Calculations on tetragonal Ni₇AlGe₂ (I4/mmm, no. 139) with PET-OMat-S (machine-learned potential) yield an enthalpy of formation of -0.3 eV/atom.

With HSE06+D3, we obtain for monoclinic C₂₀H₁₈ (C2, no. 5) (+1.2% biaxial strain in the (001) plane) a computed energy gap of 3.9 eV.

With TASK, we obtain for triclinic HfPtSe₄ (P1, no. 1) (Cm order with 67% unlike pairs) a computed energy gap of 0.8 eV.

Calculations on tetragonal YHf₄Fe₅ (P4/mmm, no. 123) with r2SCAN yield a mean atomic volume of 16 Å³/atom.

Calculations on monoclinic Hg₂Cu₂S₃Te (Cm, no. 8) with PET-OMAD-S (machine-learned potential) yield a bulk modulus of 64 GPa.

Calculations on monoclinic CdAl₄As₂P₂S (Pm, no. 6) (+1.5% biaxial strain in the (001) plane) with HSE06 yield a maximum distance from As to its first-shell neighbors of 2.577 Å and an out-of-plane strain normal to (001) of -0.803 %.

With AM05, we obtain for tetragonal TiSiO₄ (I4̄m2, no. 119) (remark: doubtful) an electron effective mass m* of 1.07 mₑ.

With LDA, we obtain for orthorhombic Cs₃H₂F (Immm, no. 71) a strong-absorption edge at α = 10 × 10⁴ cm⁻¹ of 3.174 eV, a R(589 nm) of 9.913 %, a RI at 589 nm of 1.919, an extinction coefficient at 589 nm of 0.000, a RI at 193 nm of 1.545 and an extinction coefficient at 193 nm of 0.670.

Calculations on trigonal Ti₂S₃Te (P3m1, no. 156) (at 2 GPa) with HSE12s yield a computed energy gap of 0.0 eV.

With SOGGA, we obtain for orthorhombic Y₅ScAl₂O₂ (Amm2, no. 38) a DOS near E_F (about ±0.2 eV) of 0.742 states/eV per atom.

With PBEsol, we obtain for orthorhombic GaS (Pnnm, no. 58) a bulk modulus of 29 GPa. In the lab, GaS (P63/mmc) shows a bulk modulus of 37 GPa.

Calculations on tetragonal ZnLuAlTe₄ (I4̄, no. 82) with HSE06 yield a computed energy gap of 2.6 eV.

With MACE-MPA-0 (machine-learned potential), we obtain for tetragonal IrCoIn₂ (P4/mmm, no. 123) (remark: without LO-TO splitting) a top zone-centre optical mode of 182 1/cm.

Calculations on tetragonal Cs₂KSnOF₅ (I4mm, no. 107) with HSE06 yield a mean atomic volume of 20 Å³/atom.

Calculations on cubic Zr₃TiSe₈ (P4̄3m, no. 215) with r2SCAN yield a mean atomic volume of 23 Å³/atom.

Calculations on orthorhombic La₂BiTe (Cmme, no. 67) with PET-MAD-S 1.6 (machine-learned potential) yield an enthalpy of formation of -1.6 eV/atom.

With HSE06, we obtain for cubic InNiF₃ (Pm3̄m, no. 221) a directionally averaged hole effective mass (harmonic mean) of 1.376 mₑ and a highest spin moment of any atom of 1.800 μB.

With AM05, we obtain for CdPb4Se3Te2 (Cm) a computed energy gap of 0.5 eV.

With PBEsol+DMFT, we obtain for monoclinic Fe₅Ni₆Ga (C2/m, no. 12) a largest persistent d-electron local moment in the paramagnet of 2.318 μB and a max. instantaneous d moment of 2.603 μB.

With r2SCAN, we obtain for monoclinic SnGeSe₂ (C2/m, no. 12) (+2% uniaxial strain along [0001]) a unit-cell parameter a of 7.069 Å, a unit cell dimension b of 4.083 Å, a lattice parameter c of 7.270 Å, a mass density of 5.843 g/cm3, an average nearest-neighbor distance ⟨d_NN⟩ of 2.883 Å and a d_min(Sn–first shell) of 2.989 Å.

Calculations on Mn6FeAlO2 (Fm-3m) with PBEsol+SOC yield a DOS near E_F (about ±0.2 eV) of 0.554 states/eV per atom, a highest spin moment of any atom of 2.997 μB and a largest magnitude of the atomic orbital moment μ_L of 0.065 μB.

With PBEsol, we obtain for Zr2Ti2Fe2As3 (Imm2) a mean atomic volume of 15 Å³/atom.

Calculations on orthorhombic MnAl₆ (-2.4% uniaxial strain along [010], other dimensions held) with HSE06 yield a computed energy gap of 0.0 eV. Measurements on unstrained MnAl6 (Cmcm) find a band gap of 0 eV (metallic, no gap).

With rev-vdW-DF2, we obtain for orthorhombic AlBN₂ (Pmm2, no. 25) (at 6 GPa) a mean atomic volume of 10 Å³/atom.

Calculations on rhombohedral Li₃NbSeTe₃ (R3m, no. 160) with MGGAC yield an electron effective mass m* of 1.46 mₑ.

With HSEsol, we obtain for cubic Mg₂GeO₄ (Fd3̄m, no. 227) a mean atomic volume of 10 Å³/atom. Experimentally, it has a volume of 10.01 Å³/atom (diffraction).

With HSE06, we obtain for tetragonal Fe₅Pt₄Ni (P4/mmm, no. 123) (+1.5% uniaxial strain along [001]) (remark: doubtful: the cell isn't fully relaxed) a computed energy gap of 0.0 eV.

Calculations on rock-salt ZnO (-1.5% uniaxial strain along [111], other dimensions held) with r2SCAN yield an electron effective mass m* of 0.22 mₑ. Experimentally, unstrained ZnO (P63mc) has an electron mass of 0.29 m_e (single crystal, polaron mass, nearly isotropic, cyclotron resonance).

With HSE06, we obtain for Hf2TiRu (P4/mmm) a computed energy gap of 0.0 eV.

With HSE06+D3(BJ), we obtain for NbSnS2Se2 (P-3m1) (+0.5% biaxial strain in the (0001) plane) a DOS near E_F (about ±0.2 eV) of 0.283 states/eV per atom.

Calculations on monoclinic VWGe₄ (C2/m, no. 12) (-2.4% biaxial strain in the (100) plane) with r2SCAN yield a maximum distance from V to its first-shell neighbors of 2.814 Å and an out-of-plane strain normal to (100) of 1.262 %.

With PET-OMAD-S (machine-learned potential), we obtain for cubic LiTiRhGe (F4̄3m, no. 216) (remark: without LO-TO splitting) a top zone-centre optical mode of 428 1/cm.